First-principles data

Cu2ScAlO4 [R-3m], (2,2) superlattice; DFT (LDA); calculated VBM–CBM gap: 1.97 eV
Ni2SnTe2, sheet; PBEsol+DMFT; calculated VBM–CBM gap: 0.00 eV
RbK2Cu3P2 [R-3m]; DFT-HSE06; calculated VBM–CBM gap: 2.07 eV
InAl2GaAs2Sb2 [P1]; MN15; calculated VBM–CBM gap: 2.51 eV
KNaNb2O6 (sodium potassium niobate) [P4mm], (1,1) superlattice; DD-RSH-CAM; calculated VBM–CBM gap: 3.77 eV
MgSnSbAs [Cc]; DFT-HSE06; calculated VBM–CBM gap: 0.99 eV
InBr (indium monobromide) [Fm-3m]; evGW0@r²SCAN; calculated VBM–CBM gap: 1.77 eV; vs measured: InBr (Cmcm): band gap = 2.13 eV (an indirect exciton gap, at 2 K, by wavelength-modulated absorption, on a single crystal)
Sc3Ru2Co [P4/mmm]; HISS; calculated VBM–CBM gap: 0.00 eV